First-principles data

Ca<sub>3</sub>SrO<sub>4</sub> (Pm-3m), (001) in-plane biaxial strain of +2% / PET-OMat-S (machine-learned potential) / atomic volume: 15.6 A^3/atom
Co<sub>2</sub>Si (Fm-3m), (001) in-plane biaxial strain of +2% / PET-OMat-S (machine-learned potential) / atomic volume: 12.5 A^3/atom [measured: unstrained Co2Si (Pnma): volume = 10.89 Å³/atom (diffraction)]
Ac<sub>4</sub>Se<sub>3</sub>STe<sub>2</sub> (Cm) / hybrid DFT (HSE06) / atomic volume: 35.2 A^3/atom
RhZr<sub>2</sub>Mg (P4mm), [110] axis strained uniaxially by +1.5% / hybrid DFT (HSE06) / atomic volume: 19.7 A^3/atom
Ga<sub>4</sub>Zn<sub>2</sub>InMgBa<sub>2</sub> (C222), (001) in-plane biaxial strain of -0.5% / DFT (r2SCAN) / atomic volume: 23.5 A^3/atom
Mg<sub>4</sub>GeSe<sub>5</sub> (I4/m) / DFT-PBEsol / atomic volume: 20.6 A^3/atom
Rh<sub>2</sub>Cu (P-3m1) / vdW-DF2 / atomic volume: 14.8 A^3/atom
SnMg<sub>2</sub>SiN<sub>4</sub> (I-42m) / r²SCAN-L / atomic volume: 12.1 A^3/atom
MoRhCu4 (F-43m) / HISS / atomic volume: 12.3 A^3/atom
2H-InAs, [11-20] axis strained uniaxially by -1% / GFN1-xTB (tight binding) / atomic volume: 28.0 A^3/atom [measured: unstrained InAs (F-43m): volume = 27.79 Å³/atom (diffraction)]
MgZrSi (P-6m2) / DFT (r2SCAN) / atomic volume: 18.5 A^3/atom
ZnTe (P6422), +1.5% uniaxial strain along [0001] / PET-MAD-S 1.6 (machine-learned potential) / atomic volume: 26.1 A^3/atom [measured: unstrained ZnTe (F-43m): volume = 28.22 Å³/atom (diffraction)]
ZrLaAs<sub>2</sub> (R-3m) / DFT (r2SCAN) / atomic volume: 24.3 A^3/atom
Ag2Rh5 (I4/mmm), +3% uniaxial strain along [001] / PET-OMat-S (machine-learned potential) / atomic volume: 15.3 A^3/atom
Sc<sub>2</sub>O<sub>3</sub> (C2/m) / PET-OMat-S (machine-learned potential) / atomic volume: 12.3 A^3/atom [measured: Sc2O3 (Ia-3): volume = 11.92 Å³/atom (diffraction)]
NbIrIn (P-62m) / SG4 / atomic volume: 16.9 A^3/atom
AuAg<sub>3</sub>Te<sub>2</sub> (R32) / DFT-PBEsol / atomic volume: 27.8 A^3/atom [measured: AuAg3Te2 (I4132): volume = 23.37 Å³/atom (diffraction)]
LaLuZrGa2 (I-4m2) / AM05 / atomic volume: 24.0 A^3/atom
Al<sub>2</sub>In<sub>4</sub>AsPSb<sub>4</sub> (C2), pressure: 2 GPa / DFT (r2SCAN) / atomic volume: 29.2 A^3/atom
Pt<sub>3</sub>NiTa<sub>6</sub> (Amm2), (100) in-plane biaxial strain of -0.75% / PET-OMat-S (machine-learned potential) / atomic volume: 16.7 A^3/atom
AlCuAg<sub>2</sub> (P2/m) / PET-OMat-S (machine-learned potential) / atomic volume: 15.7 A^3/atom
In6PAs2Sb3 (P3m1) / r²SCAN+D4 / atomic volume: 31.0 A^3/atom
AsSeCl (P3m1), (0001) in-plane biaxial strain of +1.5% / DFT (LDA) / atomic volume: 22.9 A^3/atom
WTa<sub>5</sub> (Cmmm) / PET-OMAD-S (machine-learned potential) / atomic volume: 17.3 A^3/atom
PbSn<sub>3</sub>Rh<sub>2</sub> (Fmm2) / WC / atomic volume: 20.4 A^3/atom
CaRb<sub>2</sub>F<sub>4</sub> (I4/mmm) / r²SCAN+D3(BJ) / atomic volume: 19.3 A^3/atom
ZrAg<sub>3</sub>KSe<sub>4</sub> (P-43m) / GAM / atomic volume: 33.1 A^3/atom
Ga<sub>4</sub>BAs<sub>5</sub> (R3m) / GFN1-xTB (tight binding) / atomic volume: 21.8 A^3/atom
Bi<sub>2</sub>TlAg<sub>3</sub>O<sub>6</sub> (C2/m) / MACE-MPA-0 (machine-learned potential) / atomic volume: 18.2 A^3/atom
Rb2ScInI2Br4 (P-1) / PET-OMAD-S (machine-learned potential) / atomic volume: 37.6 A^3/atom
Ga<sub>3</sub>AlP<sub>2</sub>AsSb (Pmm2) / PBEsol+D3(BJ)-ATM+SOC / atomic volume: 22.1 A^3/atom
Mn<sub>2</sub>ScSi<sub>2</sub> (I4/mmm) / DFT (r2SCAN) (remark: doubtful) / atomic volume: 14.7 A^3/atom